Relaxed structures from a DFT study of interstitial Ti in Te (P3121)

They can include metastable forms and reference structures, such as a clean host or a free molecule. Learned potentials proposed many of the starting structures, and made any amorphous part.

A periodic cell (Te54Ti), relaxed in HSE06 with forces of up to 0.11 eV/Å left:
55
Lattice="-13.4167 0 0 -6.7084 -11.6192 0 -6.7084 3.8731 11.8911" pbc="T T T"
Te -9.505 -8.733 0.015
Te -7.163 -4.888 0.015
Te -5.044 -0.917 0.036
Te -18.397 -8.897 0.101
Te -13.924 -1.066 0.067
Te -16.187 -5.081 0.224
Te -12.366 -7.669 1.932
Te -7.733 -7.72 1.987
Te -10.047 -3.913 1.977
Te -5.424 -3.801 1.98
Te -12.145 0.009 2.006
Te -7.71 0.118 1.984
Te -3.287 0.109 2.005
Te -16.614 -7.753 2.08
Te -14.357 -3.815 2.09
Te -14.112 -6.773 3.923
Te -9.475 -6.741 3.923
Te -11.933 -3.035 3.863
Te -7.213 -2.767 3.874
Te -9.484 1.015 3.938
Te -18.405 -6.68 3.964
Te -16.151 -2.797 3.993
Te -13.885 0.973 3.955
Te -4.998 1.129 3.957
Te -9.649 -1.474 5.71
Te -12.147 -5.256 5.766
Te -22.863 -8.773 5.942
Te -7.293 -4.814 5.902
Te -13.962 -1.113 5.906
Te -14.196 -9.078 6.026
Te -18.408 -8.701 5.953
Te -16.265 -4.865 5.979
Te -5.028 -0.905 5.97
Te -10.229 -4.193 7.839
Te -12.149 0.043 7.808
Te -12.374 -7.79 7.874
Te -21.125 -7.706 7.911
Te -14.512 -3.864 7.944
Te -19.057 -3.738 7.884
Te -16.612 0.073 7.949
Te -16.706 -7.681 7.976
Te -7.58 0.222 8.079
Ti -9.739 -1.446 8.319
Te -20.773 -2.642 9.81
Te -22.852 -6.774 9.884
Te -13.963 -6.79 9.909
Te -18.438 -6.638 9.895
Te -11.764 -3.06 9.874
Te -16.179 -2.809 9.904
Te -13.811 0.986 9.892
Te -18.165 1.187 9.937
Te -9.483 0.816 10.044
Te -20.798 -4.857 11.888
Te -18.463 -0.954 11.867
Te -16.078 2.795 11.887

A periodic cell (Te54Ti, charge -3, net moment 1 μB), relaxed in HSE06:
55
Lattice="-13.4167 0 0 -6.7084 -11.6192 0 -6.7084 3.8731 11.8911" pbc="T T T"
Te -3.066 -5.129 0.014
Te -5.062 -0.993 0.023
Te -13.973 -8.81 0.065
Ti -16.42 -9.951 1.448
Te -7.656 -7.732 1.911
Te -14.552 -3.824 1.891
Te -10.038 -3.729 1.919
Te -3.104 -0.011 1.929
Te -12.086 -7.636 2.047
Te -5.64 -3.776 1.998
Te -11.959 -0.008 1.999
Te -16.521 -7.286 2.236
Te -7.572 0.18 2.384
Te -9.4 -6.714 3.88
Te -18.604 -6.65 3.944
Te -16.223 -2.871 3.887
Te -11.735 -2.722 3.867
Te -13.851 1.006 3.857
Te -13.64 -6.559 4.012
Te -7.359 -2.81 3.986
Te -4.702 1.116 3.962
Te -9.312 1.31 4.178
Te -22.846 -8.794 5.878
Te -18.521 -8.725 5.898
Te -11.793 -5.129 5.934
Te -16.244 -4.872 5.903
Te -18.396 -0.942 5.937
Te -13.99 -0.947 5.866
Te -14.023 -8.864 5.967
Te -7.358 -4.931 5.964
Te -9.827 -1.351 6.04
Te -21.144 -7.684 7.897
Te -16.668 -7.749 7.922
Te -14.438 -3.873 7.885
Te -10.117 -3.891 7.928
Te -19.038 -3.824 7.949
Te -8.046 -0.104 7.881
Te -12.272 -7.875 7.979
Te -12.209 0.046 7.963
Te -16.691 0.078 7.961
Te -23.014 -6.568 9.694
Te -14.188 -7.09 9.822
Te -16.146 -2.84 9.838
Te -9.82 0.82 9.816
Te -18.609 1.014 9.818
Te -18.398 -6.76 9.881
Te -11.835 -3.088 9.918
Te -20.743 -2.864 9.929
Te -13.985 1.159 9.87
Te -7.564 2.421 11.71
Te -25.358 -5.419 11.81
Te -16.179 -4.896 11.837
Te -16.308 3.132 11.775
Te -18.466 -0.99 11.862
Te -14.024 -0.94 11.86

A periodic cell (Te54Ti, charge +2, net moment 2 μB), relaxed in HSE06:
55
Lattice="-13.4167 0 0 -6.7084 -11.6192 0 -6.7084 3.8731 11.8911" pbc="T T T"
Te -9.553 -8.764 0.015
Te -11.784 -4.932 0.023
Te -9.549 -1.326 0.024
Te -5.015 -1.034 0.016
Ti -16.397 -9.997 0.737
Te -7.862 -7.705 2.02
Te -16.843 -7.445 1.988
Te -10.021 -3.948 2.019
Te -5.526 -3.88 1.988
Te -14.475 -3.797 1.992
Te -7.719 -0.162 2
Te -12.218 0.013 1.956
Te -3.296 0.026 1.995
Te -12.295 -7.709 2.053
Te -16.21 -2.804 3.943
Te -13.93 1.098 3.914
Te -9.576 -6.766 3.998
Te -14.06 -6.716 3.952
Te -7.247 -2.962 3.974
Te -11.718 -2.902 3.972
Te -9.422 0.872 3.971
Te -5.014 1.005 3.961
Te -18.579 -6.656 4.057
Te -14.064 -8.801 5.93
Te -13.966 -0.973 5.902
Te -22.882 -8.819 5.993
Te -18.489 -8.754 5.986
Te -20.699 -4.97 5.999
Te -16.256 -4.851 5.961
Te -11.811 -4.941 5.966
Te -9.517 -1.159 5.987
Te -18.455 -1.042 5.966
Te -12.329 -7.772 7.885
Te -16.714 -7.702 7.923
Te -10.04 -3.92 7.935
Te -14.522 -3.81 7.922
Te -16.706 -0.019 7.938
Te -12.212 0.033 7.887
Te -7.759 -0.025 7.934
Te -21.121 -7.766 7.956
Te -18.966 -3.857 7.964
Te -11.728 -2.679 9.777
Te -23.061 -6.973 9.888
Te -18.419 -6.732 9.889
Te -13.965 -6.672 9.867
Te -20.725 -2.816 9.87
Te -16.234 -2.838 9.895
Te -18.443 0.974 9.892
Te -13.917 0.995 9.866
Te -9.456 1.104 9.853
Te -7.272 2.904 11.847
Te -20.6 -4.905 11.871
Te -11.928 -4.596 11.872
Te -13.963 -1.04 11.879
Te -9.494 -0.896 11.869

A periodic cell (Te54Ti, net moment 2 μB), relaxed in HSE06 with forces of up to 0.16 eV/Å left:
55
Lattice="-13.4167 0 0 -6.7084 -11.6192 0 -6.7084 3.8731 11.8911" pbc="T T T"
Te -9.483 -8.758 0.026
Te -9.37 -1.054 0.029
Te -5.066 -0.936 0.029
Te -16.246 -5.064 0.131
Te -13.938 -1.111 0.082
Te -18.446 -8.955 0.18
Te -16.708 -7.775 2.015
Te -7.706 -7.762 1.999
Te -12.323 -7.702 1.961
Te -10.041 -3.914 2.012
Te -5.414 -3.858 1.964
Te -12.207 -0.136 2.044
Te -3.297 0.043 2.007
Te -7.675 0.058 2.017
Te -14.473 -3.941 2.054
Te -11.983 -3.023 3.843
Te -9.463 -6.756 3.938
Te -18.423 -6.668 3.94
Te -7.171 -2.83 3.877
Te -14.058 -6.818 3.956
Te -16.188 -2.87 4.006
Te -13.94 0.919 3.954
Te -9.436 0.984 3.978
Te -4.984 1.073 3.971
Te -9.606 -1.37 5.6
Te -12.021 -5.103 5.798
Te -18.434 -8.688 5.943
Te -7.27 -4.85 5.913
Te -14.028 -1.154 5.912
Te -14.04 -8.9 6.031
Te -22.888 -8.789 5.951
Te -16.25 -4.911 6.01
Te -18.448 -0.955 5.984
Te -12.259 0.171 7.749
Te -10.153 -4.048 7.796
Te -21.164 -7.702 7.927
Te -12.272 -7.724 7.942
Te -19.01 -3.765 7.898
Te -16.613 0.039 7.95
Te -16.718 -7.684 7.964
Te -14.465 -3.875 7.96
Te -7.625 0.231 8.11
Ti -9.897 -1.264 8.217
Te -11.698 -2.862 9.768
Te -20.731 -2.671 9.833
Te -22.873 -6.769 9.924
Te -13.933 -6.769 9.946
Te -18.436 -6.649 9.895
Te -16.163 -2.844 9.915
Te -13.89 0.986 9.899
Te -18.165 1.142 9.944
Te -9.517 0.926 10.014
Te -20.74 -4.791 11.852
Te -18.421 -0.955 11.87
Te -13.869 -1.045 11.888

A periodic cell (Te54Ti, charge -2, net moment 2 μB), relaxed in HSE06:
55
Lattice="-13.4167 0 0 -6.7084 -11.6192 0 -6.7084 3.8731 11.8911" pbc="T T T"
Te -5.031 -8.623 0.015
Te -16.113 -4.808 -0.001
Te -11.697 -4.75 0.041
Te -7.474 -5.037 0.103
Te -9.542 -1.011 0.085
Te -12.166 -7.519 1.822
Te -3.456 -0.223 1.83
Te -12.372 0.226 1.922
Te -16.622 -7.649 1.987
Te -5.666 -3.802 1.964
Te -14.437 -3.735 2.008
Te -7.673 0.048 1.998
Te -7.673 -7.284 2.131
Te -10.014 -3.626 2.057
Ti -9.806 -9.026 2.341
Te -20.886 -10.314 3.773
Te -4.948 1.012 3.809
Te -13.832 -6.716 3.929
Te -9.388 1.068 3.948
Te -9.563 -6.699 4.002
Te -18.169 -6.609 4
Te -16.17 -2.881 4.016
Te -7.222 -2.888 4.021
Te -11.787 -2.589 3.967
Te -18.576 -8.813 5.862
Te -13.822 -8.765 5.917
Te -16.104 -5.032 5.988
Te -11.765 -4.694 5.978
Te -14.105 -1.095 6.027
Te -9.446 -0.933 5.981
Te -23.015 -9.064 6.105
Te -20.759 -5.128 6.089
Te -18.516 -1.387 6.229
Te -21.25 -7.861 7.948
Te -16.88 -7.83 7.875
Te -12.092 -7.699 7.875
Te -7.646 0.033 7.945
Te -12.4 0.086 7.885
Te -18.988 -4.14 7.99
Te -14.424 -3.906 7.987
Te -10.033 -3.737 7.963
Te -16.753 -0.122 7.952
Te -18.76 -6.855 9.715
Te -13.903 -6.655 9.746
Te -9.443 1.091 9.849
Te -22.89 -6.723 9.928
Te -20.61 -2.936 9.913
Te -11.717 -2.688 9.917
Te -14.138 1.025 9.867
Te -18.42 1.091 9.876
Te -16.195 -3.032 9.959
Te -16.3 -5.4 11.638
Te -12.087 2.597 11.723
Te -7.258 2.938 11.832
Te -20.685 -5.001 11.885

A periodic cell (Te54Ti, charge -1, net moment 3 μB), relaxed in HSE06:
55
Lattice="-13.4167 0 0 -6.7084 -11.6192 0 -6.7084 3.8731 11.8911" pbc="T T T"
Te -13.963 -8.775 0.076
Te -16.279 -5.095 0.095
Te -11.732 -4.939 0.057
Te -9.462 -1.034 0.054
Ti -16.996 -10.003 0.946
Te -7.688 -7.737 1.88
Te -12.411 -0.073 1.916
Te -14.512 -3.885 2.021
Te -9.975 -3.894 2.035
Te -5.6 -3.848 1.983
Te -3.337 -0.015 1.984
Te -7.721 0.098 2.022
Te -12.06 -7.695 2.078
Te -16.476 -7.556 2.158
Te -16.218 -10.311 3.943
Te -18.508 -6.704 3.871
Te -9.405 -6.716 3.947
Te -14.068 1.098 3.872
Te -13.662 -6.608 4.047
Te -16.25 -2.896 3.96
Te -11.68 -2.909 4.004
Te -7.269 -2.872 3.98
Te -5.014 1.022 3.964
Te -18.441 -8.773 5.818
Te -22.845 -8.73 5.949
Te -14.01 -0.909 5.88
Te -9.53 -0.922 5.925
Te -13.836 -8.692 5.976
Te -20.72 -4.998 5.974
Te -16.262 -4.941 5.952
Te -11.694 -4.908 6.035
Te -18.465 -1.025 5.974
Te -20.964 -7.764 7.78
Te -16.626 -7.826 7.89
Te -14.527 -3.879 7.923
Te -16.693 0.009 7.943
Te -7.822 -0.007 7.938
Te -12.213 0.086 7.853
Te -12.184 -7.738 8.038
Te -18.97 -3.894 7.955
Te -9.962 -3.846 8.035
Te -14.266 -7.019 9.799
Te -18.416 -6.835 9.833
Te -13.935 1.114 9.793
Te -20.651 -2.885 9.934
Te -16.227 -2.875 9.882
Te -11.7 -2.715 9.896
Te -9.58 0.878 9.914
Te -18.397 0.976 9.93
Te -22.986 -6.663 10.058
Te -12.351 -4.851 11.573
Te -14.021 -0.949 11.847
Te -7.512 2.616 11.793
Te -16.289 -4.91 11.869
Te -11.769 2.79 11.881

A periodic cell (Te54Ti, charge +1, net moment 3 μB), relaxed in HSE06 with forces of up to 0.14 eV/Å left:
55
Lattice="-13.4167 0 0 -6.7084 -11.6192 0 -6.7084 3.8731 11.8911" pbc="T T T"
Te -14.049 -8.936 0.017
Ti -16.703 -10.257 1.379
Te -12.345 -7.787 1.986
Te -7.853 -7.725 1.965
Te -16.875 -7.5 1.979
Te -10.052 -3.898 1.962
Te -14.486 -3.834 1.986
Te -5.566 -3.848 1.981
Te -3.288 0.014 1.975
Te -12.306 -0.115 2.07
Te -7.666 -0.054 2.07
Te -9.578 -6.755 3.915
Te -11.751 -2.912 3.945
Te -7.294 -2.881 3.946
Te -16.204 -2.811 3.941
Te -14.003 -6.742 3.955
Te -18.585 -6.628 4.019
Te -4.978 1.015 3.959
Te -14.002 1.085 3.975
Te -9.312 1.095 4.103
Te -22.918 -8.821 5.891
Te -18.42 -8.747 5.927
Te -16.242 -4.852 5.945
Te -11.756 -4.932 5.945
Te -13.994 -0.988 5.944
Te -13.927 -8.744 6.003
Te -7.329 -4.924 5.963
Te -9.555 -1.095 5.996
Te -18.461 -1.047 5.953
Te -21.103 -7.797 7.805
Te -16.683 -7.701 7.901
Te -14.5 -3.837 7.91
Te -9.995 -3.835 7.876
Te -16.744 -0.008 7.931
Te -12.22 0.017 7.907
Te -7.77 -0.036 7.939
Te -12.183 -7.716 7.954
Te -19.025 -3.897 7.951
Te -22.819 -6.782 9.755
Te -11.706 -2.737 9.775
Te -18.418 -6.773 9.861
Te -13.926 -6.697 9.881
Te -20.751 -2.946 9.914
Te -16.226 -2.855 9.873
Te -18.497 0.965 9.867
Te -13.92 1.026 9.866
Te -9.463 1.104 9.861
Te -16.165 2.867 11.785
Te -16.252 -4.916 11.866
Te -11.882 -4.736 11.874
Te -18.506 -1.058 11.889
Te -13.985 -1.008 11.875
Te -9.508 -0.902 11.866
Te -11.698 2.822 11.875
Te -7.292 2.871 11.859

A periodic cell (Te54Ti, charge +4), relaxed in DD-RSH-CAM:
55
Lattice="-13.4167 0 0 -6.7084 -11.6192 0 -6.7084 3.8731 11.8911" pbc="T T T"
Te -5.207 -8.509 0.018
Te -11.82 -4.913 0.025
Te -16.158 -4.85 0.011
Te -9.507 -1.224 0.041
Te -5.061 -1.053 0.041
Ti -16.512 -10.121 0.627
Te -12.359 -7.734 2.026
Te -7.886 -7.72 1.99
Te -10.028 -3.899 2.015
Te -5.474 -3.916 1.967
Te -14.423 -3.792 2.015
Te -12.183 0.019 1.951
Te -3.293 0.031 2
Te -16.788 -7.656 2.076
Te -7.663 0.022 2.065
Te -9.623 -6.763 3.946
Te -7.221 -2.919 3.936
Te -16.217 -2.774 3.939
Te -13.965 1.139 3.93
Te -14.09 -6.709 3.965
Te -11.731 -2.865 3.998
Te -9.481 0.906 4.037
Te -5.044 1.038 3.97
Te -18.667 -6.555 4.081
Te -22.85 -8.895 5.895
Te -20.64 -4.978 5.919
Te -14.011 -1.013 5.894
Te -14.047 -8.805 5.966
Te -11.848 -4.968 5.972
Te -16.259 -4.844 5.971
Te -9.508 -1.206 6.006
Te -18.469 -1.052 5.987
Te -18.552 -8.708 6.062
Te -20.844 -7.917 7.67
Te -12.302 -7.726 7.934
Te -18.904 -3.839 7.948
Te -14.512 -3.792 7.924
Te -16.679 -0.003 7.944
Te -12.185 -0.044 7.891
Te -16.657 -7.671 8.011
Te -10.027 -3.951 7.95
Te -7.698 -0.049 7.965
Te -20.762 -2.743 9.787
Te -11.709 -2.651 9.78
Te -22.996 -6.861 9.9
Te -18.452 -6.722 9.918
Te -14.026 -6.64 9.886
Te -16.276 -2.807 9.888
Te -18.441 1.041 9.905
Te -13.897 0.985 9.861
Te -9.447 1.058 9.913
Te -20.755 -4.936 11.828
Te -7.3 2.874 11.843
Te -16.308 -4.925 11.89
Te -13.97 -1.081 11.866

A periodic cell (Te54Ti, charge +4, net moment 2 μB), relaxed in DD-RSH-CAM:
55
Lattice="-13.4167 0 0 -6.7084 -11.6192 0 -6.7084 3.8731 11.8911" pbc="T T T"
Te -9.599 -8.806 0.018
Te -11.816 -4.951 0.044
Te -5.056 -1.06 0.013
Ti -16.496 -10.058 0.67
Te -12.318 -7.723 2.047
Te -7.879 -7.715 2.013
Te -16.851 -7.556 2.025
Te -10.032 -3.95 2.026
Te -5.493 -3.893 1.979
Te -14.454 -3.805 1.991
Te -7.681 -0.074 2.012
Te -12.196 0.026 1.957
Te -3.308 0.033 1.993
Te -13.953 1.138 3.915
Te -9.6 -6.754 3.989
Te -14.088 -6.704 3.957
Te -11.718 -2.89 4.018
Te -7.242 -2.902 3.956
Te -16.213 -2.774 3.965
Te -9.451 0.885 4.002
Te -5.029 1.055 3.983
Te -18.668 -6.528 4.059
Te -22.843 -8.871 5.934
Te -20.662 -4.976 5.948
Te -13.987 -1.004 5.896
Te -14.046 -8.809 5.952
Te -18.557 -8.705 6.018
Te -11.849 -4.988 5.995
Te -16.271 -4.861 5.975
Te -9.513 -1.207 5.992
Te -18.467 -1.055 5.978
Te -20.86 -7.878 7.737
Te -12.288 -7.742 7.928
Te -14.504 -3.812 7.923
Te -16.692 -0.009 7.941
Te -12.169 -0.01 7.878
Te -7.723 -0.037 7.937
Te -16.665 -7.686 7.969
Te -10.039 -3.952 7.971
Te -18.906 -3.85 7.956
Te -20.741 -2.779 9.828
Te -11.727 -2.644 9.811
Te -13.885 1.018 9.842
Te -22.947 -6.912 9.88
Te -18.433 -6.715 9.897
Te -14.01 -6.649 9.872
Te -16.258 -2.822 9.916
Te -18.436 1.025 9.924
Te -9.451 1.086 9.892
Te -20.673 -4.911 11.846
Te -11.994 -4.639 11.875
Te -13.972 -1.054 11.862
Te -22.904 -0.962 11.878
Te -16.239 2.6 11.888
Te -7.297 2.88 11.856

A periodic cell (Te54Ti, charge +3, net moment 1 μB), relaxed in DD-RSH-CAM:
55
Lattice="-13.4167 0 0 -6.7084 -11.6192 0 -6.7084 3.8731 11.8911" pbc="T T T"
Te -9.593 -8.789 0.017
Te -11.801 -4.92 0.031
Te -5.051 -1.063 0.025
Ti -16.419 -10.02 0.693
Te -7.876 -7.71 2.019
Te -16.848 -7.553 2.042
Te -10.018 -3.917 2.02
Te -5.483 -3.904 1.977
Te -14.436 -3.794 2.004
Te -7.676 -0.077 2.01
Te -12.199 0.032 1.966
Te -3.288 0.026 2
Te -12.292 -7.701 2.057
Te -16.223 -2.78 3.938
Te -13.966 1.122 3.924
Te -9.61 -6.752 3.988
Te -14.086 -6.698 3.95
Te -11.73 -2.892 3.991
Te -7.23 -2.928 3.95
Te -9.451 0.886 3.998
Te -5.026 1.035 3.97
Te -18.67 -6.574 4.101
Te -14.063 -8.82 5.944
Te -14 -1.011 5.897
Te -22.868 -8.856 5.961
Te -18.564 -8.738 6.029
Te -20.663 -4.98 5.959
Te -11.853 -4.987 5.979
Te -16.265 -4.857 5.97
Te -9.509 -1.202 5.988
Te -18.467 -1.051 5.974
Te -20.927 -7.839 7.813
Te -12.308 -7.756 7.905
Te -14.511 -3.804 7.93
Te -16.681 -0.003 7.94
Te -12.191 -0.015 7.881
Te -7.708 -0.031 7.941
Te -16.683 -7.706 7.959
Te -10.04 -3.96 7.953
Te -18.902 -3.842 7.961
Te -22.969 -6.888 9.84
Te -20.732 -2.761 9.825
Te -11.73 -2.686 9.811
Te -18.436 -6.726 9.898
Te -14.009 -6.661 9.876
Te -16.268 -2.811 9.896
Te -18.451 1.028 9.892
Te -13.901 0.999 9.857
Te -9.45 1.081 9.88
Te -20.642 -4.887 11.845
Te -11.981 -4.677 11.873
Te -13.968 -1.07 11.866
Te -22.888 -0.951 11.882
Te -16.265 2.628 11.867
Te -7.285 2.874 11.857

A periodic cell (Te54Ti, charge +2), relaxed in DD-RSH-CAM:
55
Lattice="-13.4167 0 0 -6.7084 -11.6192 0 -6.7084 3.8731 11.8911" pbc="T T T"
Te -9.572 -8.836 0.011
Te -16.17 -4.819 0.001
Te -13.907 -0.991 0.004
Te -11.805 -4.992 0.058
Te -5.051 -1.032 0.051
Te -9.508 -1.215 0.249
Ti -16.322 -10.197 0.312
Te -12.291 -7.78 2.047
Te -7.85 -7.777 2.005
Te -16.76 -7.723 1.987
Te -5.502 -3.895 1.986
Te -14.423 -3.806 2.007
Te -12.082 0.036 1.999
Te -3.252 0.027 2.02
Te -10.024 -4.131 2.08
Te -7.833 0.093 2.166
Te -16.191 -2.783 3.947
Te -13.955 1.123 3.932
Te -9.627 -6.803 3.957
Te -18.569 -6.718 4.016
Te -14.027 -6.73 3.964
Te -11.715 -2.919 3.973
Te -7.231 -2.943 3.96
Te -4.971 1.044 4.008
Te -9.642 1.042 4.113
Te -20.653 -5.032 5.934
Te -13.991 -0.995 5.909
Te -22.92 -8.92 5.978
Te -14.085 -8.853 5.951
Te -18.575 -8.809 6.009
Te -11.821 -4.97 5.955
Te -16.259 -4.894 5.966
Te -18.45 -1.069 6.002
Te -9.596 -1.12 6.056
Te -21.116 -7.792 7.909
Te -12.268 -7.796 7.894
Te -16.696 -7.737 7.942
Te -18.937 -3.85 7.931
Te -14.514 -3.824 7.925
Te -10.019 -3.693 7.855
Te -12.246 0.091 7.92
Te -16.694 -0.025 7.979
Te -7.738 0.027 7.981
Te -23.12 -6.533 9.578
Te -20.754 -2.711 9.771
Te -11.72 -2.582 9.751
Te -18.429 -6.74 9.898
Te -13.948 -6.691 9.884
Te -16.262 -2.839 9.894
Te -18.418 1.016 9.943
Te -13.982 1.073 9.911
Te -9.467 1.134 9.926
Te -20.674 -4.901 11.77
Te -11.839 -4.738 11.797
Te -13.972 -1.058 11.885

A periodic cell (Te54Ti, charge +1, net moment 1 μB), relaxed in DD-RSH-CAM with forces of up to 0.11 eV/Å left:
55
Lattice="-13.4167 0 0 -6.7084 -11.6192 0 -6.7084 3.8731 11.8911" pbc="T T T"
Te -9.557 -8.765 0.013
Te -5.165 -8.746 0.001
Te -16.22 -5.022 0.027
Te -5.033 -1.085 0.017
Te -13.964 -1.046 0.036
Te -10.036 -3.873 1.835
Te -7.761 -7.711 1.947
Te -12.228 0.283 1.904
Te -12.299 -7.83 2.012
Te -16.79 -7.72 1.971
Te -14.379 -3.886 2.003
Te -5.467 -3.87 1.979
Te -7.751 0.024 1.989
Te -3.26 -0.019 1.985
Ti -11.797 -5.296 3.642
Te -11.694 -2.595 3.733
Te -7.238 -2.852 3.914
Te -13.969 1.102 3.918
Te -18.456 -6.68 3.966
Te -16.134 -2.888 3.968
Te -9.465 1.026 3.964
Te -4.992 0.96 3.964
Te -14.06 -6.944 4.055
Te -9.367 -6.746 4.083
Te -18.444 -1.123 5.945
Te -9.557 -1.143 5.94
Te -13.932 -1.024 5.919
Te -22.967 -8.895 6.046
Te -18.489 -8.796 5.964
Te -20.639 -4.886 5.977
Te -16.194 -4.934 5.991
Te -14.032 -9.11 6.121
Te -11.98 -5.117 6.314
Te -21.146 -7.739 7.942
Te -10.015 -3.828 7.895
Te -16.701 0.004 7.918
Te -12.193 0.031 7.904
Te -12.286 -7.991 8.045
Te -16.728 -7.771 7.955
Te -18.882 -3.862 7.954
Te -14.478 -3.827 8.004
Te -7.766 -0.126 7.961
Te -18.523 1.057 9.829
Te -14.019 -6.77 9.913
Te -18.446 -6.723 9.9
Te -22.88 -6.621 9.877
Te -20.716 -2.832 9.853
Te -16.242 -2.776 9.922
Te -11.749 -2.741 9.873
Te -13.926 1.027 9.868
Te -9.465 0.96 9.94
Te -20.794 -4.944 11.829
Te -18.569 -1.097 11.801
Te -13.937 -1.065 11.879
Te -16.21 2.932 11.869

A periodic cell (Te54Ti), relaxed in DD-RSH-CAM:
55
Lattice="-13.4167 0 0 -6.7084 -11.6192 0 -6.7084 3.8731 11.8911" pbc="T T T"
Te -9.529 -8.772 0.006
Te -7.197 -4.916 0.015
Te -11.764 -4.843 0.009
Te -5.052 -0.974 0.017
Te -18.453 -8.972 0.108
Te -13.956 -1.117 0.067
Te -16.186 -5.134 0.275
Te -12.344 -7.657 1.917
Te -7.731 -7.713 1.983
Te -10.009 -3.899 1.979
Te -5.422 -3.795 1.977
Te -12.141 0.064 1.984
Te -7.675 0.118 1.961
Te -3.27 0.105 1.997
Te -16.58 -7.756 2.084
Te -14.275 -3.74 2.115
Te -14.129 -6.689 3.881
Te -9.488 -6.718 3.928
Te -11.917 -2.964 3.883
Te -7.234 -2.765 3.882
Te -13.914 1.034 3.949
Te -9.481 1.079 3.896
Te -18.42 -6.663 3.953
Te -16.166 -2.738 3.995
Te -5.004 1.141 3.955
Te -12.172 -5.307 5.796
Te -9.68 -1.498 5.756
Te -22.878 -8.789 5.95
Te -18.41 -8.717 5.939
Te -7.307 -4.846 5.914
Te -13.97 -1.114 5.887
Te -14.252 -9.115 5.963
Te -16.275 -4.86 5.975
Te -5.039 -0.929 5.965
Te -12.096 0.027 7.82
Te -12.367 -7.787 7.851
Te -21.086 -7.707 7.909
Te -10.171 -4.181 7.893
Te -14.475 -3.85 7.942
Te -19.051 -3.738 7.894
Te -16.669 -7.69 7.97
Te -16.583 0.076 7.956
Te -7.58 0.202 8.054
Ti -9.714 -1.465 8.318
Te -20.8 -2.615 9.836
Te -22.849 -6.757 9.88
Te -13.981 -6.791 9.894
Te -18.433 -6.644 9.884
Te -11.743 -3.021 9.905
Te -16.183 -2.795 9.904
Te -13.818 1.016 9.904
Te -18.177 1.209 9.932
Te -9.491 0.773 10.06
Te -20.821 -4.916 11.888
Te -16.103 2.747 11.869

A periodic cell (Te54Ti), relaxed in DD-RSH-CAM with forces of up to 0.11 eV/Å left:
55
Lattice="-13.4167 0 0 -6.7084 -11.6192 0 -6.7084 3.8731 11.8911" pbc="T T T"
Te -14.08 -8.774 0
Te -9.525 -8.761 0.013
Te -7.192 -4.921 0.016
Te -11.754 -4.843 0.002
Te -5.06 -0.963 0.032
Te -18.447 -8.951 0.095
Te -13.932 -1.101 0.082
Te -16.196 -5.083 0.186
Te -12.328 -7.682 1.931
Te -16.613 -7.748 2.045
Te -7.715 -7.716 1.986
Te -10.01 -3.894 1.986
Te -5.388 -3.818 1.967
Te -12.137 0.039 2.015
Te -7.681 0.091 1.989
Te -3.262 0.094 1.999
Te -14.295 -3.804 2.11
Te -14.118 -6.755 3.906
Te -18.419 -6.654 3.94
Te -9.477 -6.716 3.926
Te -11.939 -2.975 3.871
Te -7.203 -2.768 3.87
Te -16.161 -2.777 3.988
Te -13.916 1.028 3.954
Te -9.482 1.011 3.953
Te -4.995 1.128 3.955
Te -9.636 -1.495 5.7
Te -12.15 -5.281 5.8
Te -22.874 -8.79 5.947
Te -18.426 -8.704 5.943
Te -7.286 -4.85 5.906
Te -13.998 -1.109 5.902
Te -14.196 -9.064 5.992
Te -16.285 -4.888 5.973
Te -5.034 -0.946 5.963
Te -10.206 -4.203 7.828
Te -12.18 0.068 7.829
Te -12.342 -7.776 7.878
Te -21.098 -7.707 7.92
Te -14.502 -3.86 7.939
Te -19.012 -3.754 7.886
Te -16.686 -7.673 7.969
Te -16.595 0.084 7.96
Te -7.563 0.227 8.055
Ti -9.753 -1.427 8.369
Te -20.752 -2.635 9.817
Te -22.851 -6.759 9.893
Te -13.985 -6.786 9.908
Te -18.444 -6.625 9.89
Te -11.791 -3.062 9.862
Te -16.198 -2.789 9.902
Te -13.856 1.024 9.912
Te -18.194 1.208 9.938
Te -9.472 0.887 10.049
Te -16.11 2.757 11.89

A periodic cell (Te54Ti, charge -1, net moment 1 μB), relaxed in DD-RSH-CAM with forces of up to 0.16 eV/Å left:
55
Lattice="-13.4167 0 0 -6.7084 -11.6192 0 -6.7084 3.8731 11.8911" pbc="T T T"
Te -11.756 -4.921 0.046
Te -0.716 -1.139 0.011
Te -5.151 -0.995 0.013
Te -16.316 -4.963 0.08
Te -9.509 -1.08 0.084
Te -16.663 -7.465 1.895
Te -12.236 -7.746 2.019
Te -7.826 -7.724 1.963
Te -10.008 -3.864 2.037
Te -14.509 -3.809 2.013
Te -5.56 -3.66 1.952
Te -12.359 -0.059 1.989
Te -3.301 0.042 2.023
Te -7.805 0.093 2.091
Te -16.63 -10.315 3.578
Te -18.454 -6.451 3.761
Te -14.009 -6.689 3.912
Te -14.231 0.957 3.876
Te -9.506 -6.724 3.97
Te -11.727 -2.935 4.036
Te -16.262 -2.806 3.972
Te -7.311 -2.723 3.96
Te -5.098 1.101 3.97
Te -18.765 -8.627 5.586
Te -14.061 -8.766 5.892
Te -20.681 -4.895 5.941
Te -14.069 -1.054 5.91
Te -22.976 -8.799 5.972
Te -16.221 -4.919 5.97
Te -5.103 -0.972 5.986
Te -11.743 -5.122 6.089
Te -9.585 -1.229 6.173
Ti -9.837 1.512 6.274
Te -18.923 -3.849 7.929
Te -14.455 -3.819 7.944
Te -12.177 0.025 7.89
Te -16.687 0.071 7.95
Te -20.995 -7.735 7.959
Te -16.361 -7.684 8.033
Te -9.93 -4.12 8.044
Te -7.888 0.117 8.034
Te -11.928 -7.721 8.166
Te -18.363 -6.777 9.81
Te -13.98 1.152 9.837
Te -22.758 -6.722 9.939
Te -11.686 -2.998 9.918
Te -20.636 -2.937 9.929
Te -16.203 -2.81 9.888
Te -18.399 1.093 9.93
Te -13.764 -6.718 9.972
Te -9.662 1.099 9.978
Te -13.99 -0.93 11.834
Te -20.709 -5.066 11.886
Te -25.218 -5.043 11.888
Te -16.293 -4.944 11.868
